Measurements on BaCa4Co2N4 (P4/ncc) find a volume of 19.33 Å³/atom (295 K, diffraction). r2SCAN meta-GGA predicts that BaCa$_{4}$Co$_{2}$N$_{4}$ [P4/ncc] has a V/N of 19.0 Å³/atom. r2SCAN meta-GGA predicts that LuBiO$_{3}$ [R3c] has a V/N of 15.2 Å³/atom.